Simulation summary

With r2SCAN meta-GGA, we obtain for Sr4Pb3O10 in I4/mmm (remark: doubtful: the gap is so narrow that the bands may be crossed or inverted) a calculated bandgap of 0.12 eV. With RPA@PBEsol, we obtain for PdFe₇ in I4/mmm (remark: doubtful: it includes the strain energy of another functional's geometry) a heat of formation of -0.03 eV atom⁻¹. Calculations on NiVAs in Pnma (ε_[100] = +2%, uniaxial) with r2SCAN meta-GGA yield an atomic volume of 12.9 A^3/atom. With DFT (PBEsol), we obtain for ordered Ba₀.₂Ca₀.₈Te₀.₆Se₀.₄ in Cm (+2.4% isotropic strain within the (010) plane) an atomic volume of 31.7 A^3/atom. With DFT (PBEsol), we obtain for ordered In₀.₇₅Ga₀.₂₅Sb in P4/mmm a calculated bandgap of 0.00 eV. Calculations on GaCo₃C in Pm3̄m with r2SCAN meta-GGA yield a longitudinal sound velocity v_l (polycrystalline) of 6.861 km s⁻¹, a transverse acoustic velocity v_T in polycrystalline form of 3.619 km s⁻¹ and an elastic-constant Debye temperature T_D of 557.4 K. Calculations on Ruddlesden-Popper ZrBa₂O₄ in I4/mmm (ε_[001] = +3%, uniaxial) with r2SCAN meta-GGA yield a calculated E_g^dir of 3.886 eV. With DFT (PBEsol), we obtain for Pt₅MnSb in P4/mmm (cell parameters taken from MnCu₅Sb) (remark: doubtful) a MAE (positive for easy axis) of 0.115 meV/atom and a volumetric magnetocrystalline anisotropy K_mc (positive for easy axis, negative for easy plane) of 1.300 MJ/m³. Calculations on SnIr₆Hf in Cmmm (P4/mmm atomic arrangement) with DFT (PBEsol) yield a D(E) averaged from about 0.4 eV below to about 0.4 eV above E_F of 0.769 states/eV per atom. Calculations on Ba4Sr6NiPd in Pmmm with MACE-MPA-0 (machine-learned potential) yield a lowest zone-center optical phonon frequency (negative if imaginary) of 16.87 cm-1. With DFT (PBEsol), we obtain for calcium ferrite-type Al₂CaO₄ (-1.5% isotropic strain within the (001) plane) an atomic volume of 9.2 A^3/atom. Measurements on unstrained Al2CaO4 (P21/c) find a volume of 12.76 Å³/atom (diffraction). With SevenNet-l3i5 (machine-learned potential), we obtain for MgSiSe₃ in C2/c a lowest zone-center optical phonon frequency (negative if imaginary) of 46.24 cm-1. With RPA@r²SCAN, we obtain for monoclinic NiCo2Se4 in C2/m a heat of formation of -0.30 eV atom⁻¹. Calculations on TiCa₂Se₄ in Cmmm with evGW@r²SCAN yield a calculated E_g^dir of 2.253 eV and a median optical transition energy of 6.070 eV. Calculations on Cd₃SbI₃ in Pm with SG4 yield a m_h* (harmonic average over directions) of 0.209 m0. Calculations on SrMnP in P4/nmm (at 4.5 GPa) with DFT (PBEsol) yield a magnetization M of 0.52 μB per atom.